When SiP2OF2 (P1) is calculated with HSE06 hybrid DFT, the theoretical band gap is 1.20 eV.

We ran r2SCAN meta-GGA on NaSn2 (P4/nmm) and found that its energy of formation is -0.12 eV/atom. Experimentally, NaSn2 (phase not stated) has a formation enthalpy of -20 kcal/mol (298 K).

We ran r2SCAN meta-GGA on rhombohedral Zn₃Si₂S₃ (No. 160) (remark: without LO-TO splitting) and found that its top optical phonon is 504 cm-1.

We ran r2SCAN meta-GGA on hexagonal Li₆SrIr₃ (No. 189) and found that its energy of formation is -0.09 eV/atom.

We ran r2SCAN meta-GGA on orthorhombic La₂Ti₂O₇ (No. 36) and found that its density is 5.78 g/cm³, its energy above competing phases is 6 meV/atom and its cohesive energy is 7.01 eV/atom. As measured, La2Ti2O7 (monoclinic layered perovskite, P21) has a density of 5.78 g/cm³ (theoretical density from unit cell).

We ran PBEsol, from the optical spectrum on ScMgPt2 (Fm-3m) (wavelength: 633, thickness: 10) and found that its plasma energy of the free electrons is 7.40 eV.

We ran an independent-particle absorption spectrum (r2SCAN, shifted to HSE06's gap) on rhombohedral Hf₃ZrO₄Se₄ (No. 146) and found that its birefringence at 589 nm is 0.017, its refractive index at 589 nm is 2.84 and its theoretical height of the onset of absorption above the band gap is 0.72 eV.

When RbSO2F (P21/m) is calculated with r2SCAN meta-GGA, the volume is 19.2 Å³/atom. Measurements on it find a volume of 19.16 Å³/atom (diffraction).

When rhombohedral CdBrF (No. 166) is calculated with the Bethe-Salpeter equation (on r2SCAN's bands), the binding energy of the lowest singlet exciton by the Bethe-Salpeter equation is 0.368 eV.

When tetragonal ThSe (No. 129) is calculated with r2SCAN meta-GGA, the resistivity at 300 K of a square wire 8 nm wide in r2SCAN is 35.5 μΩ cm.

We ran r2SCAN meta-GGA on tetragonal Zr₇Sn (No. 123) and found that its phonon-limited resistivity at 300 K is 85.4 μΩ cm.

When tetragonal NiPtCuGa (No. 129) is calculated with r2SCAN meta-GGA, the phonon-limited resistivity at 300 K is 5.7 μΩ cm.

When trigonal Sn₃Mo₄Te₈Cl₆ (No. 149) is calculated with r2SCAN+rVV10, the theoretical Kane energy of the transition across the least direct gap is 1.41 eV.

When tetragonal Ti₂Nb₈Cu (No. 139) is calculated with r2SCAN meta-GGA, the energy of formation is -0.01 eV/atom.

When BaCu2SnSe4 (I222) is calculated with r2SCAN meta-GGA, the volume is 27.5 Å³/atom. Experiment gives BaCu2SnSe4 (Ama2) a volume of 26.37 Å³/atom (298 K, diffraction).

When tetragonal ZrNbCN (No. 123) is calculated with r2SCAN meta-GGA, the volume is 11.7 Å³/atom.

When orthorhombic PbLaLuS₄ (No. 62) is calculated with DFT (PBEsol), the density is 6.45 g/cm³.

When orthorhombic LaRhS₃ (No. 63) (temperature: 300) is calculated with Boltzmann equation in PET-MAD, on a structure that the potential relaxed and DFT didn't, the mean lattice thermal conductivity at 300 K by the Boltzmann equation in a learned potential is 6.55 W/(m K), the lattice thermal conductivity in its best direction at 300 K by the Boltzmann equation in a learned potential is 8.81 W/(m K), the lattice thermal conductivity in its worst direction at 300 K by the Boltzmann equation in a learned potential is 4.49 W/(m K), the ratio of the best direction's lattice thermal conductivity to the worst's at 300 K by the Boltzmann equation in a learned potential is 1.96, the mean lattice thermal conductivity with one isotope of each element at 300 K by the Boltzmann equation in a learned potential is 6.58 W/(m K) and the mean width of the phonons, as a share of their frequency, at 300 K by the Boltzmann equation in a learned potential is 1.3 %.

We ran r2SCAN meta-GGA on β-PtO2 (Pnnm) and found that its volume is 10.7 Å³/atom.

When monoclinic KAuCl₃ (No. 12) is calculated with r2SCAN+rVV10 with independent particles and HSE06's gap (remark: on HSE06's gap), the limiting solar efficiency of a film 30 nm thick is 20.6 % and the absorption coefficient at 589 nm is 39.38 per μm.

When rhombohedral CaLaH₅ (No. 166) is calculated with r2SCAN meta-GGA, the theoretical band gap is 0.87 eV.

We ran r2SCAN meta-GGA on orthorhombic PtIrO₄ (No. 65) and found that its volume is 10.8 Å³/atom.

When tetragonal Ba₂BiO₄ (No. 139) is calculated with r2SCAN meta-GGA, the net moment is 0.00 μB/atom.

When trigonal SnCl₂ (No. 164) is calculated with r2SCAN+rVV10, the energy of formation is -1.12 eV/atom. Experiment gives SnCl2 (Pnma) a formation enthalpy of -325.1 kJ/mol (298 K).